Calculated properties

BeCN₂ [I4̄m2, #119] was studied in PET-OMat-S (machine-learned potential), where its cell volume per atom equals 9.6 Å^3/atom.
Within GGA-PBEsol, FeNi₂Te₄ (iron nickel telluride) [C2/m, #12] is found to have a cell volume per atom of 19.2 Å^3/atom.
Mo6RhNi [Pm-3] was studied in HSE, where its cell volume per atom equals 14.6 Å^3/atom.
IrSi₂ (iridium silicide) [I4/mcm, #140] was studied in LDA, where its cell volume per atom equals 14.0 Å^3/atom.
GaAlAg₂SSe₃ [P1, #1] was studied in r2SCAN-L, where its cell volume per atom equals 23.9 Å^3/atom.
Within rVV10, Mo₄S₃Se₃Te₂ [P3m1, #156] is found to have a cell volume per atom of 21.3 Å^3/atom.
Within PET-OMat-S (machine-learned potential), BePb3STe3 [R3m] is found to have a cell volume per atom of 35.0 Å^3/atom.
Within HSEsol, intermetallic AuAgIn₄ [P4/mmm, #123] is found to have a cell volume per atom of 23.0 Å^3/atom.
RbLiCd₃O₄ (rubidium lithium cadmium oxide) [Cm, #8] (-0.5% uniaxial strain along [010]) was studied in GGA-PBEsol, where its cell volume per atom equals 15.3 Å^3/atom.
intermetallic Mn₃Pt [P6₃/mmc, #194] was studied in MACE-MPA-0 (machine-learned potential), where its cell volume per atom equals 13.5 Å^3/atom. Experimentally, Mn3Pt (Pm-3m) has a volume of 14.08 Å³/atom (diffraction).
YInSe₂ (yttrium indium selenide) [R3̄m, #166] was studied in GGA-PBEsol, where its cell volume per atom equals 27.1 Å^3/atom.
fluorite-type Sn₂Pt (+1.2% biaxial strain in the (110) plane) was studied in GGA-PBEsol, where its cell volume per atom equals 22.7 Å^3/atom. As measured, unstrained Sn2Pt (Fm-3m) has a volume of 22.25 Å³/atom (diffraction).